Calculated properties

| formula | space group | functional | result | experimental value |
|---|---|---|---|---|
| K2ZnSn2Se6 | P4/ncc | vdW-DF3-opt2 | a 8.123 Å; c-axis lattice parameter 19.646 Å | a = 8.151, c = 19.57 Å (293 K, diffraction) |
| α-CuN3 | - | r2SCANh | ε∞ 4.46 | - |